PET-OMat-S (machine-learned potential) predicts that ReO3-type tungstia (remark: without LO-TO splitting) has an ω_max(Γ) of 621 cm^-1.
GGA-PBE predicts that S (elemental sulfur) (C2/m, no. 12) has a cell volume per atom of 20.3 Å3/atom. Experiment gives S (Fddd) a volume of 25.76 Å³/atom (298 K, diffraction).
GGA-PBE predicts that Nb₂C (niobium hemicarbide) (P-3m1, no. 164) (-1.5% [11-20] uniaxial strain) has a calculated band-gap energy of 0.00 eV. In experiments on unstrained NbC0.5 (alloy, orthorhombic), the band gap is 0 eV (a metal, no gap).
GGA-PBEsol predicts that AgAuTe (silver gold telluride) (Cmcm, no. 63) (remark: doubtful) has a Hill shear modulus of 15.47 GPa, a Young's modulus (Voigt–Reuss–Hill average) of 41.34 GPa, a Hill-averaged Poisson ratio of 0.336, a v_L (polycrystal) of 2.535 km/s, a polycrystalline transverse sound velocity of 1.260 km/s and a Debye temperature from elastic wave velocities of 144.8 K.
MACE-MPA-0 (machine-learned potential) gives ZrNbC₂ (zirconium niobium carbide) (Pmmn, no. 59) a lowest optical-branch frequency at the BZ center (negative for an imaginary mode) of 135.7 cm^-1.
r²SCAN predicts that Ga7AlN8 (Cm) has an electron effective mass m* of 0.20 m_0.
r²SCAN gives Cd2PI (P3m1) a direction-averaged hole mass m_h (harmonic mean) of 0.178 m_0.
r²SCAN predicts that TiMo3CN3 (P3m1) has a lattice constant a of 2.876 angstrom, a unit cell dimension c of 11.21 angstrom, a calculated density of 8.059 g/cm^3, a mean nearest-neighbour distance of 2.155 angstrom, a minimum first-shell distance around Mo of 2.138 angstrom and a longest Mo–X distance (X = first-shell neighbor) of 2.248 angstrom.